First-principles data

1. cubic Ni$_{2}$Zn$_{11}$ intermetallic in I$\bar{4}$3m: rev-vdW-DF2 volume 13.6 Å³ per atom [expt.: volume 13.65 Å³/atom (diffraction)]
2. C49 HfSi2 in Cmcm: rev-vdW-DF2 volume 16.3 Å³ per atom [expt.: volume 16.23 Å³/atom (diffraction)]
3. hexagonal TaSi$_{2}$: rev-vdW-DF2 volume 14.6 Å³ per atom [expt.: volume 14.47 Å³/atom (diffraction)]
4. FeB-type HfSi in Pnma: rev-vdW-DF2 volume 17.0 Å³ per atom [expt.: volume 16.97 Å³/atom (diffraction)]
5. Nb6Zn7 in R-3m: rev-vdW-DF2 volume 15.5 Å³ per atom
6. fluorite-type ScH2 in Fm-3m: rev-vdW-DF2 volume 9.0 Å³ per atom [expt.: volume 9.12 Å³/atom (diffraction)]
7. hexagonal MoP: rev-vdW-DF2 volume 14.5 Å³ per atom [expt.: volume 14.35 Å³/atom (diffraction)]
8. CrB-type ZrAl in Cmcm: rev-vdW-DF2 volume 19.5 Å³ per atom
9. Ta2P in Pnnm: rev-vdW-DF2 volume 15.8 Å³ per atom
10. hexagonal copper iodide (CuI) in P6$_{3}$mc: rev-vdW-DF2 volume 26.8 Å³ per atom [expt.: CuI (F-43m): volume 29.08 Å³/atom (diffraction)]
11. C36 NbZn2 in P63/mmc: rev-vdW-DF2 volume 14.9 Å³ per atom [expt.: volume 15.02 Å³/atom (diffraction)]
12. cubic Rh in Fm$\bar{3}$m: r²SCAN volume 13.8 Å³ per atom [expt.: volume 13.75 Å³/atom (diffraction)]
13. orthorhombic niobium boride (Nb$_{3}$B$_{4}$) in Immm: rev-vdW-DF2 volume 10.4 Å³ per atom [expt.: volume 10.97 Å³/atom (diffraction)]
14. tetragonal Mo$_{2}$B: rev-vdW-DF2 volume 12.2 Å³ per atom [expt.: volume 12.15 Å³/atom (diffraction)]
15. orthorhombic molybdenum phosphide (MoP$_{2}$) in Cmc2$_{1}$: rev-vdW-DF2 volume 14.8 Å³ per atom
16. orthorhombic iridium boride (IrB) in Cmcm: rev-vdW-DF2 volume 11.4 Å³ per atom
17. rhombohedral palladium fluoride (PdF$_{3}$) in R$\bar{3}$c: rev-vdW-DF2 (remark: open d shells are described poorly without a U) volume 13.1 Å³ per atom [expt.: volume 12.78 Å³/atom (diffraction)]
18. alpha2-Ti$_{3}$Al: rev-vdW-DF2 volume 16.4 Å³ per atom [expt.: volume 16.72 Å³/atom (300 K, diffraction)]
19. hexagonal Ru in P6$_{3}$/mmc: GGA-PBEsol volume 13.3 Å³ per atom
20. cubic Cu in Fm$\bar{3}$m: RPBE volume 12.4 Å³ per atom [expt.: volume 11.49 Å³/atom (180 K, diffraction)]
21. cubic NiAl intermetallic in Pm$\bar{3}$m, CsCl-type: RPBE volume 12.4 Å³ per atom [expt.: volume 11.96 Å³/atom (diffraction)]